Calculated properties

PBE gives the (010) surface of PtTiSi (space group Pnma) (7.6 Å film) a work function φ of 4.63 eV.

PBE+D3(BJ) gives a neutral W vacancy (site 2 of 3) in W3MoS4Te4 (space group P3m1) (36-atom cell, from the pure elements) a formation enthalpy of 3.53 eV.

MS2 gives the (001) surface of zirconium (Zr) (space group Fm-3m) (8.9 Å film) a work function φ of 3.96 eV. In experiments on Zr (P63/mmc), the work function is 4.05 eV (photoelectric measurement).

PBE gives NiCu2Al (space group P3m1) an electronic density of states near the Fermi level (within about 0.2 eV) of 0.468 states/eV per atom, a mean magnitude of the group velocity on the Fermi surface of 4.981 10⁵ m/s, a G<sub>Hill</sub> of 54.09 GPa, a modulus of elasticity (Hill average) of 143.1 GPa, an elastic tensor component C<sub>11</sub> of 195.7 GPa and an elastic tensor component C<sub>12</sub> of 107.7 GPa.

PET-MAD-S 1.6+D3(BJ) (machine-learned potential) gives In3Ga3Se4Te2 (space group Cm) a bulk modulus of 28 GPa.

GFN1-xTB (tight binding) gives the v<sub>S</sub><sup>0</sup> defect (site 4 of 7) in W<sub>3</sub>NbS<sub>7</sub>Se (space group P3m1) (36-atom cell) an electronic density of states near the Fermi level (within about 0.4 eV) of 0.293 states/eV per atom.

PBE predicts that the S<sub>C</sub> defect in Hf<sub>2</sub>CO (space group R-3m) (25% S) has an electronic density of states near the Fermi level (within about 0.4 eV) of 0.330 states/eV per atom.

r2SCAN predicts that the (11-20) surface of ordered Zr<sub>0.5</sub>Ti<sub>0.5</sub>N (space group P-6m2) (6.1 Å film) has an electronic density of states near the Fermi level (within about 0.2 eV) of 0.445 states/eV per atom.

LDA predicts that a neutral Ge-on-Si antisite (site 4 of 9) in Si9Ge3N16 (space group P1) (28-atom cell) has a calculated largest energy gap near the Fermi level of 3.836 eV and a calculated ε(lowest unoccupied) − ε(highest occupied) of 3.836 eV.

PBE gives the (110) surface of B2 ScRu (space group Pm-3m) (6.8 Å film) a work function φ of 4.20 eV.

vdW-DF-cx predicts that the Nb<sub>Ta</sub><sup>0</sup> defect in ordered Ta<sub>0.25</sub>Nb<sub>0.75</sub>N (space group C2) (32-atom cell) has an electronic density of states near the Fermi level (within about 0.4 eV) of 0.110 states/eV per atom.

PBE+D3(BJ) gives a freestanding sheet of Ga<sub>6</sub>TeSe<sub>3</sub>S<sub>2</sub> (space group Cm) (1 layer) an avg. NN distance r<sub>NN</sub> of 2.441 Å, a z<sub>max</sub> − z<sub>min</sub> of the atomic positions of 4.983 Å and a unit-cell parameter a of 6.517 Å.